DFT results

triclinic Ga3Al4As2Sb5 [#1] by r²SCAN -> a-axis lattice constant 4.262 Å, lattice constant b 7.372 Å, lattice constant c 12.77 Å
tetragonal CuIn3As2Se2 [#115], Cu_{As}⁰, 32-atom cell, chemical potentials of the pure elements by PET-OMat-S (machine-learned potential) -> defect formation energy 2.18 eV
monoclinic Ni3Cu4 [#12], (100) facet, 12.3 Å thick film by DFT-LDA -> electronic DOS in a window of about ±0.2 eV centered on the Fermi energy 0.922 states/eV per atom
monoclinic Sc2Zr2N3 [#12], (001) facet, 10.9 Å thick film by SOGGA -> electronic DOS in a window of about ±0.2 eV centered on the Fermi energy 0.587 states/eV per atom
monoclinic Sr2CdTeO6 [#12], Li_{i}⁰, simulation box of 30 atoms by HSE -> theoretical largest spacing between adjacent energy levels near the Fermi level 3.078 eV, theoretical occupied-unoccupied gap 0.000 eV; vs measured: undoped Sr2CdTeO6 (P21/c): band gap = 3.8 eV (powder, diffuse reflectance)
tetragonal Cd3SnS4 [#123], Sn_{Cd}⁰ (site 2 of 2), 32-atom cell, chemical potentials of the pure elements by PET-OMAD-S (machine-learned potential) -> defect formation energy 0.21 eV
tialite (Al2TiO5), Fe_{Ti}, substitution level 1/6 by r2SCAN+rVV10 -> net magnetic moment of the simulation cell (spin only) 4 μB, largest on-site spin moment 3.168 μB
trigonal RbSnInCl6 [#149], (11-20) facet, 10.6 Å thick film by optB88-vdW -> IP 6.81 eV
tetragonal V4Cr5 [#139], (110) facet, 6.1 Å thick film by mBEEF -> electronic DOS in a window of about ±0.2 eV centered on the Fermi energy 1.182 states/eV per atom
rhombohedral Ru2Pt3 [#166], (10-11) facet, 4.7 Å thick film by HSEsol (remark: doubtful: it includes the strain energy of another functional's geometry) -> surface energy per unit area 2.64 J/m²
tetragonal La2CoPdGe2N2 [#115] by r²SCAN -> crystal density 7.671 g cm⁻³, mean nearest-neighbor separation 2.156 Å, mean Pd–neighbor distance (8 nearest neighbors) 2.578 Å, mean Co–neighbor distance (8 nearest neighbors) 2.578 Å
rhombohedral Ba2BiTaO6, O_{i}⁰, simulation box of 40 atoms by r²SCAN -> maximum displacement of a host atom from its unrelaxed position 0.768 Å
orthorhombic YbMgGe [#62], (100) facet, 3.6 Å thick film by GGA-PBEsol -> EA 2.53 eV
tetragonal Rh2Pd [#139] by PET-MAD-S 1.6 (machine-learned potential) -> C44 138.9 GPa, isotropic Poisson ratio (VRH) 0.292, longitudinal sound velocity vl (polycrystalline) 5.499 km s⁻¹, transverse elastic wave velocity in the polycrystal 2.982 km s⁻¹, Debye temperature from elastic wave velocities 409.4 K
LaAuAs [P63/mmc], (11-20) surface, 4.4 Å film by GGA-PBEsol -> electronic DOS in a window of about ±0.2 eV centered on the Fermi energy 0.620 states/eV per atom
triclinic ordered Ta0.5Nb1.5O5 [#1], v_{O}⁰ (site 9 of 10), simulation box of 28 atoms by GGA-PBEsol (remark: doubtful: it relaxed to a cell whose proportions differ from the given one's by over 8%) -> theoretical largest spacing between adjacent energy levels near the Fermi level 1.439 eV, theoretical occupied-unoccupied gap 0.287 eV
trigonal MgHg2ZnS4 [#156], Li_{Hg} (site 2 of 2), substitution level 1/8 by GGA-PBEsol (remark: doubtful: the moment doesn't fit the electron count, so bands are partly filled on this k-mesh) -> net magnetic moment of the simulation cell (spin only) 0.536 μB, largest on-site spin moment 0.062 μB
In2S3 [Pbam], sheet, 1 layer by r2SCAN+D3(BJ) -> mean nearest-neighbor separation 2.489 Å, distance between the outermost atomic planes 3.452 Å, a-axis lattice constant 3.776 Å, lattice constant b 11.80 Å
hexagonal ZrAuIn [#186], Hf_{Zr}, substitution level 1/12 by GGA-PBEsol -> electronic DOS in a window of about ±0.4 eV centered on the Fermi energy 0.400 states/eV per atom
tetragonal Sn3Si11 [#119] by HSE -> theoretical largest spacing between adjacent energy levels near the Fermi level 0.526 eV, theoretical occupied-unoccupied gap 0.526 eV
ScHfIrPd [F-43m], (110) surface, 11.5 Å film by MVS -> vacuum work function 3.91 eV
tetragonal Ba2LiAgCu2As4 [#115] by GGA-PBEsol -> electronic DOS in a window of about ±0.4 eV centered on the Fermi energy 0.361 states/eV per atom, mixing enthalpy with respect to P4/nmm BaAgCuAs2 and P4/nmm BaLiCuAs2 -15.08 meV per atom
BaPbVO4 [Cmcm] by HSE (remark: doubtful: it includes the strain energy of another functional's geometry) -> mixing enthalpy with respect to I4/mmm Ba2VO4 and I4/mmm Pb2VO4 15.91 meV per atom
tetragonal ScPd4As2 [#136], Si_{As}, substitution level 1/8 by r²SCAN -> a-axis lattice constant 7.646 Å, lattice constant c 3.961 Å, average bond length at the dopant site (6 nearest neighbors) 2.390 Å, change in average atomic volume -0.668 %
monoclinic Sr3Pd2Sn3 [#12], (010) facet, 7.0 Å thick film by GGA-PBEsol -> mean nearest-neighbor separation 2.883 Å, film thickness (nucleus to nucleus) 4.805 Å, minimum interatomic distance 2.615 Å
monoclinic Sc6SiS5 [#12] by r²SCAN -> formation enthalpy -1.95 eV per atom
MoAl5 [P6322], Ti substituting for Al (site 3 of 3), 1 in 30 by SevenNet-l3i5 (machine-learned potential) -> ΔE_sub -1.05 eV
hexagonal YNbN2 [#194], (11-20) facet, 4.7 Å thick film by HSE -> theoretical band-gap energy 0.00 eV
rhombohedral In6GaAs2Sb5 [#160] by PET-OMAD-S (machine-learned potential) -> B0 45 GPa
hexagonal LaPd6Si4 [#187], Ge_{Si} (9-fold site), substitution level 1/12 by r2SCAN+rVV10 -> ΔE_sub 0.47 eV
tetragonal CaCu2SiS4 [#121], Ar_{i}⁰, simulation box of 32 atoms by r²SCAN -> maximum displacement of a host atom from its unrelaxed position 1.818 Å
orthorhombic PtSi2 [#58], (110) facet, 12.3 Å thick film by TM -> electronic DOS in a window of about ±0.2 eV centered on the Fermi energy 0.292 states/eV per atom